First-principles data

rock-salt CdO(0 0 1) surface, 7.1 Å film
functional: DFT-PBEsol
remark: doubtful
work function φ: 4.99 eV

Rh₄Pd(0 0 1) surface (space group Immm, orthorhombic), 20.2 Å film
functional: hybrid DFT (HSE06)
work function φ: 4.60 eV

CoTi₂S₄ (space group C2/m, monoclinic)
functional: DFT (LDA)
D(E) averaged from about 0.2 eV below to about 0.2 eV above E_F: 0.604 states/eV per atom

ScRhAu₂ (space group P4/mmm, tetragonal), Mg_Sc, 1 in 8
functional: DFT-PBEsol
D(E) averaged from about 0.4 eV below to about 0.4 eV above E_F: 0.185 states/eV per atom

Rb₂CaSn₂Se₄(0 1 0) surface (space group C2/m, monoclinic), 8.3 Å film
functional: DFT (r2SCAN)
surface energy σ: 0.31 J m⁻²

BaCuAs (space group I4₁md, tetragonal)
functional: hybrid DFT (HSE06)
computed minimum vertical band gap: 0.727 eV

Cs₂SrMgBi₂ (space group P-4m2, tetragonal), neutral Sr_Cs, 24-atom cell
functional: DFT (r2SCAN)
remark: doubtful
computed largest energy gap near the Fermi level: 0.689 eV

Fr2Ni3Te4 (space group Fmmm), (110) surface, 5.7 Å film
functional: DFT (r2SCAN)
mean NN distance: 2.740 angstrom
slab thickness d between the centres of the outermost atoms: 4.339 angstrom
shortest interatomic distance d_min: 2.321 angstrom

La₈AgSn₂(1 0 0) surface (space group C2/m, monoclinic), 9.4 Å film
functional: BEEF-vdW
computed electronic band gap: 0.00 eV

SiC (space group Cm)
functional: SevenNet-0 (machine-learned potential)
V/N: 10.5 Å3/atom
experiment: SiC (R3m): volume = 10.34 Å³/atom (diffraction)

Cs₂GeF₂Cl₄(1 0 0) surface (space group I4/mmm, tetragonal), 14.0 Å film
functional: DFT-PBEsol
surface energy σ: 0.10 J m⁻²

Sr₂SbSnP (space group P-1, triclinic), Cd_Sb, 1 in 6
functional: hybrid DFT (HSE06)
remark: doubtful: the result may have an error that comes from the set-up or the analysis
largest on-site spin moment: 0.107 μ_B

MgYIn (space group P31m)
functional: DFT-PBEsol
D(E) averaged from about 0.4 eV below to about 0.4 eV above E_F: 0.354 states/eV per atom

YSc₂In₃N₆ (space group P4mm, tetragonal), neutral V_Sc (site 1 of 2), 48-atom cell
functional: DFT (r2SCAN)
remark: doubtful: the moment doesn't fit the electron count, so bands are partly filled on this k-mesh
net magnetic moment of the simulation cell (spin only): 2.556 μ_B
largest on-site spin moment: 0.526 μ_B

Ti₃Ga, (111)-oriented film, about 9 Å thick, with Au for the outermost Ga
functional: DFT-PBEsol
D(E) averaged from about 0.2 eV below to about 0.2 eV above E_F: 1.258 states/eV per atom
spin polarization P close to the Fermi level: -1.42 %
largest on-site spin moment: 0.282 μ_B

TaNb2W2Mo (space group Cmmm)
functional: DFT-PBEsol
lowest Γ-point phonon frequency excluding acoustic modes (imaginary reported as negative): 62.84 cm^-1

Cs₂Te₃(1 0 0) surface (space group Immm, orthorhombic), 8.8 Å film
functional: hybrid DFT (HSE06)
computed minimum vertical band gap: 1.333 eV

CaPd₄Al₆ (space group P-6m2, hexagonal), Pt_Pd (9-fold site), 1 in 12
functional: DFT (r2SCAN)
D(E) averaged from about 0.4 eV below to about 0.4 eV above E_F: 0.325 states/eV per atom

MnGaGe (space group I4/mmm), (100) surface, 7.8 Å film
functional: DFT-PBEsol
surface energy σ: 1.42 J m⁻²

Ag₂GeO₃(1 0 0) surface (space group Cmc2₁, orthorhombic), 9.7 Å film
functional: DFT (r2SCAN)
mean NN distance: 1.897 angstrom
slab thickness d between the centres of the outermost atoms: 7.917 angstrom
shortest interatomic distance d_min: 1.737 angstrom

FeIr₄Zn, (110)-oriented film, about 8 Å thick, with Os for the outermost Fe
functional: DFT-PBEsol
mean NN distance: 2.555 angstrom
thickness between the outermost atoms: 6.354 angstrom
shortest interatomic distance between a substituted site and the remainder of the film: 2.538 angstrom

SrZnGa₂Sn (space group Imm2, orthorhombic), neutral Snᵢ, 25-atom cell, from the pure elements
functional: DFT-PBEsol
defect formation enthalpy ΔH_f: 2.88 eV

NbRh (space group P4/mmm, tetragonal), vanadium atom occupying a niobium lattice site, 1 in 16
functional: DFT (r2SCAN)
substitutional energy: 0.13 eV

orthorhombic SrCuO₂, Mo_Cu, 1 in 8
functional: DFT (r2SCAN)
lattice constant a: 3.622 angstrom
lattice parameter b: 16.21 angstrom
lattice constant c: 4.007 angstrom
mean dopant-site bond length (CN = 4): 1.879 angstrom
volume change per atom: 3.151 %